compound; space group; system; measured; theory; remark; result
Sn4Ni2Au2PdCu; #156; 1/1 superlattice; -; DFT-LDA; -; density of states within about 0.4 eV of the Fermi energy 0.354 states/eV per atom
ZrCuNaS3; #63; -; band gap 1.4 eV (powder, diffuse reflectance); hybrid DFT (HSE06); -; calculated Eg 1.43 eV
Pt2Co8WMo; #115; 1/1 superlattice; -; r2SCAN+rVV10; doubtful; "density of states within about 0.4 eV of the Fermi energy 0.895 states/eV per atom; spin polarisation in the vicinity of the Fermi level -46.39 %; largest single-site spin moment (m_max) 1.826 μB"
GaAl2InAsPSb2; #1; 1/1 superlattice; -; EV93; doubtful; electron band mass 0.19 m_0
Cd4S2SeTe; #82; -; -; Stillinger-Weber (force field); -; mean atomic volume 27.6 Å³ per atom
Al3Ni2CoPt2; #160; -; -; hybrid DFT (HSE06); -; calculated Eg 0.00 eV
Ga2CoMgSr; #123; -; -; DFT (r2SCAN); -; "density of states within about 0.4 eV of the Fermi energy 0.309 states/eV per atom; spin polarisation in the vicinity of the Fermi level 40.43 %"
silicon phosphide (SiP); -; two-dimensional (2D) nanosheet, double layer, interlayer rotation 180°, P at the Si top site; -; DFT-LDA; -; interlayer binding energy of the bilayer 0.169 J/m²
Ni2Au2Co; #107; -; -; DFT (PBEsol); -; "a-axis lattice constant 2.721 Å; c-axis lattice parameter 17.70 Å; mass density 14.46 g/cm^3; average nearest-neighbor distance 2.549 Å; mean separation ⟨d⟩ between gold and its 12 closest neighbors 2.690 Å"
CuNiO2; Pmmm; 1 + 1 superlattice; -; MACE-MPA-0 (machine-learned potential); doubtful: it relaxed to a cell whose proportions differ from the given one's by over 8%; mean atomic volume 10.9 Å³ per atom
CuInBr4; I-4; -; -; hybrid DFT (HSE06); -; calculated Eg 2.87 eV
Pt2Ge2TeSe; #4; 4/4 superlattice; -; DFT (PBEsol); doubtful: two programs disagree under PBEsol; electron band mass 0.23 m_0
Nb2S; #129; -; -; GAM; -; density of states within about 0.4 eV of the Fermi energy 0.585 states/eV per atom
Ir2FeMnHf4; #129; 2/2 superlattice; -; DFT (PBEsol); -; E_f -0.66 eV/atom
Co2MoCrTi4; #123; 1/1 superlattice; -; hybrid DFT (HSE06); doubtful: it includes the strain energy of another functional's geometry; E_f -0.18 eV/atom
delta-WN; P-6m2; -; -; DFT (r2SCAN); -; density of states within about 0.4 eV of the Fermi energy 0.504 states/eV per atom
ScCdMgN; #10; 1/1 superlattice; -; PET-MAD-S 1.6 (machine-learned potential); -; E_f -0.08 eV/atom
Ti2SeS; #187; 3/3 superlattice; -; N12; -; mean atomic volume 15.0 Å³ per atom
Pd3CuAgSb; Pmma; 2 + 2 superlattice; -; DFT (PBEsol); -; incompressibility 158 GPa
TaMoVCrC2; Pm; 1 + 1 superlattice; -; DFT (r2SCAN); -; density of states within about 0.4 eV of the Fermi energy 0.634 states/eV per atom
NiIr3La2As2P2; #115; 1/1 superlattice; -; DFT (r2SCAN); -; density of states within about 0.4 eV of the Fermi energy 0.581 states/eV per atom
PtIrRh6; #123; 1/1 superlattice; -; DFT-LDA; doubtful: it includes the strain energy of another functional's geometry; E_f 0.01 eV/atom
RhRuHf2; #123; 1/1 superlattice; -; DFT (r2SCAN); -; density of states within about 0.4 eV of the Fermi energy 0.639 states/eV per atom
CdInSbSe; R3m; -; -; DFT (r2SCAN); -; "a-axis lattice constant 4.518 Å; c-axis lattice parameter 21.88 Å; mass density 5.513 g/cm^3; average nearest-neighbor distance 2.712 Å; mean separation ⟨d⟩ between antimony and its 4 closest neighbors 2.786 Å"
BaAu2Al2; P4/nmm; -; -; DFT (r2SCAN); -; E_f -0.65 eV/atom
tantalum diselenide (TaSe2); -; two-dimensional (2D) nanosheet, 2L, parallel, top-layer Se over bottom-layer Ta; -; HSE06+D3(BJ); -; density of states within about 0.2 eV of the Fermi energy 0.472 states/eV per atom
Gd2RbKSe2S2; #10; 1/1 superlattice; -; DFT (PBEsol); -; "mean separation ⟨d⟩ between rubidium and its 6 closest neighbors 3.293 Å; mean separation ⟨d⟩ between potassium and its 6 closest neighbors 3.308 Å"
WTiSi2O8; #44; 1/1 superlattice; -; MS1; -; "density of states within about 0.4 eV of the Fermi energy 0.295 states/eV per atom; spin polarisation in the vicinity of the Fermi level 31.78 %; largest single-site spin moment (m_max) 0.436 μB"
Sn3Ni2; #164; -; -; DFT (r2SCAN); -; E_f 0.01 eV/atom
MnFe3PdNi; Pm; -; -; DFT (PBEsol); doubtful; E_f 0.05 eV/atom
Hf6GeBi2; #174; -; -; GAM; doubtful: it relaxed to a cell whose proportions differ from the given one's by over 8%; mean atomic volume 22.2 Å³ per atom
Al2Np; #191; -; Al2Np (MgCu2 type, Fd-3m): ordered moment 1.6 μB (for Np); hybrid DFT (HSE06); -; "density of states within about 0.4 eV of the Fermi energy 0.529 states/eV per atom; spin polarisation in the vicinity of the Fermi level 15.05 %; largest single-site spin moment (m_max) 3.802 μB"